First-principles data

CaSnZr2O6 (space group P4/mmm), on the lattice of PbSnZr2O6 by PBEsol → calculated direct gap Eg,dir 2.637 eV
TaWMo2Se8 (space group Cm), +2.25% uniaxial strain along [010] by PBE+D3(BJ) → distance from Ta to its farthest first-shell neighbor 2.575 Å, ⟨ε⊥⟩ -0.414 %
AlRu2W (space group No. 225) by PBE → density of states within about 0.2 eV of the Fermi energy 1.031 states/eV per atom, average band velocity magnitude at EF 2.451 10⁵ m/s
PtZrS2Se2, 2D sheet, +0.75% uniaxial strain in its plane, at right angles to a shortest lattice vector by GFN1-xTB (tight binding) (remark: doubtful) → me* 0.70 m_e
CuAl (space group P3m1) by PBE → density of states within about 0.2 eV of the Fermi energy 0.310 states/eV per atom, average band velocity magnitude at EF 7.285 10⁵ m/s
Hg3S2Te (space group No. 156) by r²SCAN → G_VRH 12.91 GPa, modulus of elasticity (Hill average) 35.65 GPa, elastic stiffness constant C11 71.95 GPa, elastic stiffness constant C12 39.30 GPa, elastic stiffness constant C13 35.74 GPa, elastic stiffness constant C33 81.47 GPa
CuPt-ordered Ga2SbAs (space group R3m) by PBEsol → average volume per atom 26 Å³/atom
WTaO4 (space group No. 109) by PET-OMat-S (machine-learned potential) (remark: doubtful: it relaxed to a cell whose proportions differ from the given one's by over 8%) → average volume per atom 13 Å³/atom
SnTiCa2O6 (space group No. 123), on the lattice of Pb2TiSnO6 by PBE → calculated direct gap Eg,dir 2.417 eV
4H-SiC, +1.2% biaxial strain in the (0001) plane by WC → calculated direct gap Eg,dir 3.292 eV; vs experiment: unstrained SiC (cubic, F-43m): smallest direct gap = 6.0 eV (300 K)
Al10CoMo (space group No. 148) by PET-OMat-S (machine-learned potential) (remark: without LO-TO splitting) → maximum zone-center phonon frequency (no LO-TO splitting) 407 cm⁻¹
SnPbSTe (space group No. 25), -1% biaxial strain in the (001) plane by LDA → distance from S to its farthest first-shell neighbor 3.011 Å, (001) out-of-plane strain 0.869 %
MoSbBr (space group No. 187) by LDA (remark: doubtful: it includes the strain energy of another functional's geometry) → heat of formation 0.0 eV per atom
Sn2Ge3Te5 (space group Cm), +2.4% biaxial strain in the (001) plane, other dimensions held by PBE → mean nearest-neighbor separation 2.943 Å, shortest Ge nearest-neighbour distance 2.881 Å, distance from Ge to its farthest first-shell neighbor 3.491 Å
Cr2FeS4 (space group No. 227), +2.4% uniaxial strain along [110], other dimensions held by PBEsol → calculated energy band gap 0.0 eV
PbGe (space group No. 186), +0.75% biaxial strain in the (11-20) plane by r²SCAN → average volume per atom 32 Å³/atom
AgTh2 (space group No. 140) by r2SCAN+D3(BJ)-ATM → average volume per atom 28 Å³/atom; vs experiment: volume = 28.06 Å³/atom (diffraction)
Zr2HfPb3Se9 (space group No. 156), at 2 GPa by AM05 (remark: doubtful: the gap is so narrow that the bands may be crossed or inverted) → calculated energy band gap 0.0 eV
ordered Hf0.4Ti0.6N (space group No. 71), -1.6% biaxial strain in the (001) plane by PBEsol → density of states within about 0.2 eV of the Fermi energy 0.347 states/eV per atom, strain energy per atom 9.731 meV per atom, mean biaxial stress (tension positive) -9.906 GPa
GaP (space group No. 194) by TPSS → average volume per atom 17 Å³/atom; vs experiment: GaP (F-43m): volume = 20.24 Å³/atom (diffraction)
dolomite-type CdMgC2O6 (space group No. 148), +1.8% shear strain between [1-100] and [0001] by WC → strain energy per atom 0.480 meV per atom, τ 0.771 GPa
InTe (space group P-6m2) by LDA → lowest zone-center optical phonon frequency (negative if imaginary) 17.75 cm⁻¹
InGe2SbS5, sheet, +1.2% biaxial strain in its plane by LDA → me* 0.23 m_e
FeSe2 (space group No. 164) by revTPSS (remark: not the ground state; doubtful: it includes the strain energy of another functional's geometry) → energy relative to the Pnnm phase 150.5 meV per atom
ordered Ge0.125Si0.875C (space group No. 156), -1.5% uniaxial strain along [0001] by GFN1-xTB (tight binding) → average volume per atom 11 Å³/atom
Sn2CuPd3 (space group No. 71) by r²SCAN → theoretical density 10.06 g cm⁻³, mean nearest-neighbor separation 2.680 Å, lattice parameter along the a axis 3.558 Å, b-axis lattice constant 4.219 Å, unit-cell edge length c 13.64 Å, average Pd-site bond length (first coordination sphere) 2.775 Å
VZnNa2O4 (space group No. 187) by PBE (remark: doubtful) → spin polarization near EF -16.60 %, largest single-site spin moment (m_max) 0.246 Bohr magnetons
GeSb2S4, 2D sheet, on the lattice of GeSb2Se4 by rev-vdW-DF2 → mean nearest-neighbor separation 2.689 Å, geometric thickness (center to center of the outermost atoms) 9.653 Å, average S-site bond length (first coordination sphere) 2.757 Å
Al3PAs2 (space group No. 156) by RPBE → hole effective mass mh* harmonically averaged over directions 0.267 m_e, G_VRH 41.68 GPa, modulus of elasticity (Hill average) 103.9 GPa, elastic stiffness constant C11 131.1 GPa, elastic stiffness constant C12 40.90 GPa
Ge3Si3N8 (space group Pm), -2% biaxial strain in the (010) plane by PBE+D3 → hole effective mass mh* harmonically averaged over directions 1.083 m_e
SnSi4C5 (space group Imm2), -3% biaxial strain in the (001) plane by PET-OMAD-S (machine-learned potential) → average volume per atom 11 Å³/atom
TaSi4C5 (space group No. 160) by PET-OMat-S (machine-learned potential) (remark: without LO-TO splitting) → maximum zone-center phonon frequency (no LO-TO splitting) 845 cm⁻¹